formula & space group & case & measured & method & remark & cell volume per atom [Å³ per atom] \\
\hline
TaNb$_{2}$Hg$_{6}$In$_{3}$ & Cmmm & - & - & PET-OMAD-S (machine-learned potential) & - & 21.8 \\
indium orthovanadate & Cmcm & - & volume = 13.53 Å³/atom (diffraction) & PET-OMat-S (machine-learned potential) & - & 14.4 \\
La$_{4}$Ni$_{2}$Zn$_{2}$BC & I4/mmm & - & - & DFT-HSE06 & - & 21.8 \\
NbNi$_{3}$ & P6$_{3}$/mmc & - & NbNi3 (Pmmn): volume = 12.32 Å³/atom (diffraction) & DFT-PBEsol & - & 11.9 \\
ordered NiGa$_{0.5}$Al$_{0.5}$ & P6$_{3}$/mmc & - & - & DFT-r2SCAN & - & 12.7 \\
magnesium germanium diphosphide & Pna2$_{1}$ & - & - & vdW-DF-cx & - & 22.7 \\
Cu$_{8}$Ga & I4/mmm & - & - & GFN1-xTB (tight binding) & - & 14.5 \\
RhSi$_{2}$ & I4/mcm & - & - & DFT-PBEsol & - & 13.9 \\
MgZn$_{5}$Te$_{2}$Se$_{4}$ & Cm & - & - & DFT-r2SCAN & - & 25.3 \\
LaPdSi & P-6m2 & - & - & DFT-HSE06 & - & 22.4 \\
Cs3RbCu2P2 & Pm & - & - & SevenNet-l3i5 (machine-learned potential) & doubtful: it relaxed to a cell whose proportions differ from the given one's by over 8% & 32.5 \\
La$_{2}$Zn$_{2}$AsSbO$_{2}$ & P4mm & - & - & DFT-HSE06 & - & 20.3 \\
YScPtPd & F-43m & - & - & DFT-PBEsol & - & 19.0 \\
TaCu$_{5}$Al$_{4}$ & P4/mmm & - & - & DFT-PBEsol & - & 13.2 \\
Mn$_{3}$N & P6$_{3}$22 & - & - & PET-OMat-S (machine-learned potential) & not the ground state & 10.1 \\
KAgH$_{2}$ & C2/m & - & - & PET-OMAD-S (machine-learned potential) & - & 18.8 \\
Mn$_{2}$CoGe & F-43m & -3% biaxial strain in the (001) plane & - & DFT-HSE06 & doubtful: the run may have ended in a false, metastable or unconverged electronic or spin state & 13.4 \\
MnCo$_{3}$Ga$_{4}$ & P4/mmm & +3% uniaxial strain along [001] & - & DFT-HSE06 & - & 13.1 \\
YAu$_{3}$Ge & P4mm & - & - & PET-MAD-S 1.6 (machine-learned potential) & - & 20.2 \\
Li2SrSnSe4 & I-42m & - & - & BLYP & - & 28.3 \\
HfTaTiSi$_{6}$ & P2 & - & - & DFT-HSE06 & - & 14.7 \\
SrNiF$_{6}$ & R-3m & at 4 GPa & SrNiF6 (R-3m) at ambient pressure: volume = 12.02 Å³/atom (diffraction) & DFT-HSE06 & - & 11.7 \\
NiAuSn2 & P-3m1 & - & - & MACE-MPA-0 (machine-learned potential) & - & 20.4 \\
VAs2 & P6422 & - & - & DFT-r2SCAN & - & 15.4 \\
ScZrGa & I4mm & - & - & AM05 & - & 19.9 \\
La$_{2}$SbTe & C2/m & - & - & DFT-r2SCAN & - & 34.7 \\
ScZrZn & P4/nmm & - & - & r2SCAN+D3(BJ)-ATM & - & 20.3 \\
magnesium selenide & R3m & - & - & SCAN+rVV10 & - & 25.9 \\
LaRh$_{2}$PtB & P4/mmm & - & - & DFT-PBEsol & - & 15.5 \\
Cd$_{2}$Zn$_{2}$SeS$_{3}$ & C2 & - & - & DFT-HSE06 & - & 23.3 \\
AgBiOSe & P4/nmm & - & - & HSE06+D3(BJ) & - & 18.0 \\
Al$_{4}$N$_{3}$P & P-43m & - & - & vdW-DF-cx & - & 12.9 \\